## AlLaO₃ (I4/mcm, no. 140)
HSE06@PBE results
theoretical largest energy gap near the Fermi level: 5.268 eV
theoretical electronic gap between occupied and empty levels: 5.268 eV
measured: AlLaO3 (R-3c): band gap 5.6 eV (single crystal, optical measurement)

## NbZrHfN₃ (Imm2, no. 44)
PET-MAD-S 1.6 (machine-learned potential) results
bulk elastic modulus: 231 GPa

## Pt (Fm-3m)
revPBE results
V/N: 15.8 Å3/atom
measured: volume 15.09 Å³/atom (diffraction)

## ordered Mg₀.₂Zn₀.₈O (C2/m, no. 12), nickel replacing zinc (NiZn) (site 1 of 2), 1 in 12
DFT (r2SCAN) results
theoretical largest energy gap near the Fermi level: 1.972 eV
theoretical electronic gap between occupied and empty levels: 1.972 eV
measured: Mg0.2Zn0.8O (alloy, wurtzite, P63mc): optical gap 3.75 eV (film, 300 K, nominal composition, Mg fraction 0.1725 by EDX, Tauc plot of absorption)

## GeSi7 (R3), neutral Ge-on-Si antisite (site 1 of 3), 32-atom cell
DFT-PBE results
average outward displacement of the defect's nearest neighbors: 0.054 Å
largest displacement magnitude among host-lattice atoms: 0.062 Å

## CoFeMn (I4mm, no. 107), (100) face, 4.2 Å film
DFT-PBEsol results
density of electronic states g(E) within roughly 0.2 eV on either side of the Fermi level: 1.346 states/eV per atom

## Na4Mg2SeS3 (Fmm2)
PBEsol+D3(BJ) results
ΔEf: -1.21 eV per atom

## WMoSe4 (P-6m2), Sb substituting for W, 1 in 4
rev-vdW-DF2 results
cell parameter a: 3.397 Å
lattice constant c: 12.87 Å
average distance from the impurity site to the 6 nearest atoms: 2.697 Å
ΔV_atom/V_atom: 4.155 %

## 4H-SiC (P63mc)
vdW-DF-C09 results
theoretical largest energy gap near the Fermi level: 2.167 eV
theoretical electronic gap between occupied and empty levels: 2.167 eV
measured: band gap 3.23 eV (4H, 300 K)

## CoMgO₂ (Pmn2₁, no. 31)
DFT-PBE results
remark: not the ground state
highest spin moment of any atom: 2.358 μB

## Sn₄Pt (Ccce, no. 68), (001) face, 13.1 Å film
DFT-PBE results
mean nearest-neighbour distance: 2.735 Å
film thickness measured between the outermost atomic centers: 11.82 Å
shortest interatomic distance: 2.669 Å

## IrRh2Al3 (C2/m)
DFT-PBEsol results
cell parameter a: 8.433 Å
b: 5.951 Å
lattice constant c: 6.663 Å
calculated density: 10.03 g/cc
mean nearest-neighbour distance: 2.569 Å
interaxial angle β in the conventional cell: 108.5 °